First-principles data

N2Rb in I4/mmm, No. 139, in the unit cell of CsN2 by r²SCAN → density of states within about 0.2 eV of the Fermi level 0.840 states/eV per atom, mean Fermi velocity 2.672 10⁵ m/s
Au2La2MgSn in P3m1, No. 156 by SCAN → density of states within about 0.2 eV of the Fermi level 0.744 states/eV per atom
CoFe3MnNi in P4mm, No. 99, in the unit cell of Fe3CoPtNi by GGA-PBE → density of states within about 0.2 eV of the Fermi level 1.195 states/eV per atom, spin polarisation near the Fermi level -27.94 %, largest spin moment on one atom 2.833 μB
GaInNSb in R3m, No. 160 by PBE+D3(BJ) → density of states within about 0.2 eV of the Fermi level 0.238 states/eV per atom
Ge2NbO6Zr in P4/mmm, No. 123 by DFT-LDA → density of states within about 0.2 eV of the Fermi level 0.359 states/eV per atom
CMgNi3 in Pm-3m, No. 221 by GGA-PBEsol → density of states within about 0.2 eV of the Fermi level 0.865 states/eV per atom, Drude plasma energy (mean over directions) 3.373 eV, resistivity times mean free path, ρλ (mean over directions) 11.17 10⁻¹⁶ Ω m² [experiment: plasma energy = 2.11 eV (polycrystal, 300 K, Drude-Lorentz fit to infrared conductivity)]
CsCl-type RuSc by r²SCAN+SOC → density of states within about 0.2 eV of the Fermi level 0.847 states/eV per atom, mean Fermi velocity 5.503 10⁵ m/s
AuSn2 in Fm-3m, No. 225, in the unit cell of IrSn2 by r²SCAN → density of states within about 0.2 eV of the Fermi level 0.430 states/eV per atom, mean Fermi velocity 10.61 10⁵ m/s
AsGaInN in R3m, No. 160, shear strain of +2.25% between the [0001] and [1-100] directions by r²SCAN+rVV10 → density of states within about 0.2 eV of the Fermi level 0.308 states/eV per atom
RuNiSi2 in P4/mmm, at 1.5 GPa by r²SCAN → density of states within about 0.2 eV of the Fermi level 0.287 states/eV per atom, mean Fermi velocity 5.230 10⁵ m/s
Pd by DFT-LDA → density of states within about 0.2 eV of the Fermi level 2.045 states/eV per atom, mean Fermi velocity 3.098 10⁵ m/s, Drude plasma energy (mean over directions) 7.692 eV, resistivity times mean free path, ρλ (mean over directions) 3.954 10⁻¹⁶ Ω m² [experiment: plasma energy = 5.5 eV]
C2HfTa in P4/mmm, No. 123 by TPSS → density of states within about 0.2 eV of the Fermi level 0.268 states/eV per atom, mean Fermi velocity 8.068 10⁵ m/s
SSeV in P-6m2, No. 187, +2% (0001) biaxial strain, out-of-plane dimension fixed by DFT-LDA → density of states within about 0.2 eV of the Fermi level 0.674 states/eV per atom, spin polarisation near the Fermi level -25.11 %, largest spin moment on one atom 0.815 μB
Co3Fe in C2/m, No. 12, biaxially strained by -1.2% in the (001) plane by GGA-PBEsol → density of states within about 0.2 eV of the Fermi level 0.975 states/eV per atom, mean Fermi velocity 2.955 10⁵ m/s, spin polarisation near the Fermi level -49.21 %, largest spin moment on one atom 2.410 μB, mean in-plane stress, positive in tension -4.336 GPa
CN2NbTa2 in Pm, No. 6 by GGA-PBEsol → density of states within about 0.2 eV of the Fermi level 0.228 states/eV per atom
CNbSiZr in R3m, No. 160, in the unit cell of TiNbCSi by rSCAN → density of states within about 0.2 eV of the Fermi level 0.564 states/eV per atom, mean Fermi velocity 4.442 10⁵ m/s
CrTaTe4 in P2/m, No. 10, +2% [010] uniaxial strain by r²SCAN → density of states within about 0.2 eV of the Fermi level 0.285 states/eV per atom, spin polarisation near the Fermi level -2.99 %, largest spin moment on one atom 3.108 μB
GaSbTe3 in R3m by PBE+D3 → density of states within about 0.2 eV of the Fermi level 0.327 states/eV per atom
Ag2Cu3InSn2 in Pm, No. 6, biaxially strained by -1% in the (100) plane by GGA-PBE → density of states within about 0.2 eV of the Fermi level 0.360 states/eV per atom, energy relative to the unstrained cell 1.169 meV/atom, mean in-plane stress, positive in tension -0.840 GPa
BNi2 in I4/mcm, No. 140 by GGA-PBE → density of states within about 0.2 eV of the Fermi level 0.627 states/eV per atom
InLa2Ni2 in P4/mbm, No. 127 by r²SCAN → density of states within about 0.2 eV of the Fermi level 0.663 states/eV per atom
B2 CuTi in Pm-3m, No. 221, CsCl-type starting geometry by AM05 → density of states within about 0.2 eV of the Fermi level 1.856 states/eV per atom, mean Fermi velocity 2.022 10⁵ m/s
CaZn2Ge2 in P4/nmm by GGA-PBE → density of states within about 0.2 eV of the Fermi level 0.212 states/eV per atom
ordered In0.5Ga0.5AsN2 in P3m1, No. 156 by GGA-PBE → density of states within about 0.2 eV of the Fermi level 0.128 states/eV per atom, shear modulus (Hill average) 26.95 GPa, Young's modulus (Hill average) 74.69 GPa, elastic constant C11 149.3 GPa, elastic constant C12 131.1 GPa, elastic constant C13 63.04 GPa
Zr2Ti3N5 in I4/mmm, -0.75% biaxial strain in the (001) plane by revPBE → density of states within about 0.2 eV of the Fermi level 0.406 states/eV per atom
Co3Cu in I4/mmm, +0.8% biaxial strain in the (110) plane by GGA-PBEsol → density of states within about 0.2 eV of the Fermi level 1.271 states/eV per atom, mean Fermi velocity 2.475 10⁵ m/s, spin polarisation near the Fermi level -74.57 %, largest spin moment on one atom 1.718 μB, energy relative to the unstrained cell 1.389 meV/atom, mean in-plane stress, positive in tension 3.017 GPa
Cd3Mo in Pm-3m, No. 221 by r²SCAN → density of states within about 0.2 eV of the Fermi level 0.280 states/eV per atom, mean Fermi velocity 3.776 10⁵ m/s, shear modulus (Hill average) 54.85 GPa, Young's modulus (Hill average) 142.1 GPa, elastic constant C11 166.3 GPa, elastic constant C12 90.70 GPa
AsCeNi in P63/mmc, No. 194 by MS2 → density of states within about 0.2 eV of the Fermi level 1.512 states/eV per atom, spin polarisation near the Fermi level 56.88 %, largest spin moment on one atom 0.534 μB
AuCuIn2 in P-3m1, No. 164 by revPBE+D3(BJ) → density of states within about 0.2 eV of the Fermi level 0.424 states/eV per atom, mean Fermi velocity 10.07 10⁵ m/s
PbSi3 in P2/m by r²SCAN → density of states within about 0.2 eV of the Fermi level 0.065 states/eV per atom
Al2Co2Pt in I4/mmm, No. 139 by DFT-LDA → density of states within about 0.2 eV of the Fermi level 0.966 states/eV per atom, spin polarisation near the Fermi level -65.27 %, largest spin moment on one atom 1.289 μB
Fe2NiPt in Cmmm, No. 65, biaxially strained by +1.5% in the (010) plane by GGA-PBEsol → density of states within about 0.2 eV of the Fermi level 0.650 states/eV per atom, mean Fermi velocity 4.069 10⁵ m/s, spin polarisation near the Fermi level -45.15 %, largest spin moment on one atom 2.700 μB, mean in-plane stress, positive in tension 4.729 GPa